At the DFT-HSE06 level, orthorhombic barium cerium silver sulfide (BaCeAgS3) in Cmcm, No. 63 shows a calculated energy band gap of 2.67 eV. At the DFT-HSE06 level, monoclinic americium titanium oxide (AmTi2O6) in C2/m, No. 12 shows a calculated energy band gap of 2.68 eV. At the DFT-HSE06 level, cubic calcium bismuth phosphide (Ca3BiP) in Pm-3m, No. 221 shows a calculated energy band gap of 0.62 eV. According to DFT-HSE06, tetragonal manganese titanium molybdenum oxide (MnTiMoO6) in P42nm, No. 102 has a calculated energy band gap of 1.34 eV. At the DFT-HSE06 level, cubic strontium rhodium protactinium oxide (Sr2RhPaO6) in Fm-3m, No. 225 shows a calculated energy band gap of 3.93 eV. In the lab, Li2O2 (P63/mmc) shows an optical gap of 3.0 eV (powder, 295 K, UV/Vis diffuse reflectance). According to GW (G0W0 from r²SCAN), Föppl-structure lithium peroxide has a calculated energy band gap of 6.14 eV. According to DFT-HSE06, rhombohedral ordered Sr0.5Ca0.5Au2Sn in R-3m, No. 166 has a calculated energy band gap of 0.00 eV. At the DFT-HSE06 level, orthorhombic sodium magnesium ruthenium hydride (Na2Mg2RuH8) in Pbam, No. 55 shows a calculated energy band gap of 4.21 eV. At the DFT-r2SCAN level, cubic K4CaC3N6 in Im-3m, No. 229 shows a calculated energy band gap of 3.99 eV. According to GW (G0W0 from r²SCAN), Pb2ZrTiO6 in Cm has a calculated energy band gap of 4.32 eV. At the DFT-HSE06 level, triclinic AuTeBr8 in P-1, No. 2 shows a calculated energy band gap of 1.82 eV. At the DFT-r2SCAN level, orthorhombic silver selenate in Fddd, No. 70 shows a calculated energy band gap of 0.91 eV. At the DFT-r2SCAN level, hexagonal intermetallic Zn15In in P-6m2, No. 187 shows a calculated energy band gap of 0.00 eV. According to DFT-HSE06, tetragonal sodium zinc pyrophosphate in P42/mnm, No. 136 has a calculated energy band gap of 6.11 eV. According to DFT-HSE06, monoclinic VC10O6N3H8 in C2, No. 5 has a calculated energy band gap of 4.08 eV. At the DFT-r2SCAN level, monoclinic Ag3Cl3F2 in Cm, No. 8 shows a calculated energy band gap of 0.08 eV. At the DFT-HSE06 level, rhombohedral ZrHSeBr in R3m, No. 160 shows a calculated energy band gap of 2.46 eV. According to DFT-HSE06, NaY2TaO6 in R3 has a calculated energy band gap of 6.18 eV. At the DFT-HSE06 level, RbNpH2Cl8 in P-1 shows a calculated energy band gap of 2.63 eV. At the DFT-HSE06 level, triclinic ordered CuIn0.5Al0.5Se0.5S1.5 in P1, No. 1 shows a calculated energy band gap of 1.88 eV. According to DFT-r2SCAN, tetragonal intermetallic Ti2FeRu in P4/mmm, No. 123 has a calculated energy band gap of 0.00 eV. At the DFT-HSE06 level, tetragonal scandium ruthenium palladium carbide (Sc2RuPdC) in P4/mmm, No. 123 shows a calculated energy band gap of 0.00 eV. According to DFT-HSE06, monoclinic C8H6MoO3 in P21/c, No. 14 has a calculated energy band gap of 4.47 eV. According to DFT-HSE06, tetragonal magnesium zinc vanadium oxide (Mg6ZnVO8) in P4/mmm, No. 123 has a calculated energy band gap of 2.26 eV. According to DFT-HSE06, SrCaAg2Sb2 in P-3m1 has a calculated energy band gap of 0.30 eV. According to DFT-r2SCAN, orthorhombic intermetallic La3Y3Au4 in Amm2, No. 38 has a calculated energy band gap of 0.00 eV. At the DFT-HSE06 level, trigonal K3At2Cl in P-3m1, No. 164 shows a calculated energy band gap of 3.98 eV. At the DFT-HSE06 level, orthorhombic intermetallic MgRh2Pt in Imma, No. 74 shows a calculated energy band gap of 0.00 eV. According to DFT-HSE06, monoclinic Ga2PdBr4Cl4 in C2/m, No. 12 has a calculated energy band gap of 2.89 eV. At the DFT-HSE06 level, Pb2CoPuO6 in C2/m shows a calculated energy band gap of 1.76 eV. According to r²SCAN+U, tetragonal manganese hafnium tin oxide (MnHfSnO6) in P42nm, No. 102 has a calculated energy band gap of 1.62 eV. According to DFT-HSE06, LiAg2CuCl4 in Pmn21 has a calculated energy band gap of 2.79 eV.